Volume: theory against experiment

double hexagonal close-packed Pr. Calculations give 36.57 Å³/atom with r²SCAN. Measurements give 34.56 Å³/atom (diffraction).

P4S3I2 (Pnma). Calculations give 27.97 Å³/atom with r2SCAN+rVV10. Measurements give 28.40 Å³/atom (diffraction).

PbI2 (R-3m). Calculations give 49.56 Å³/atom with GGA-PBE. Measurements give 41.84 Å³/atom (diffraction).

C4H20MnN4O18V6 (P-1). Calculations give 9.63 Å³/atom with r2SCAN+U+rVV10. Measurements give 9.98 Å³/atom (293 K, diffraction).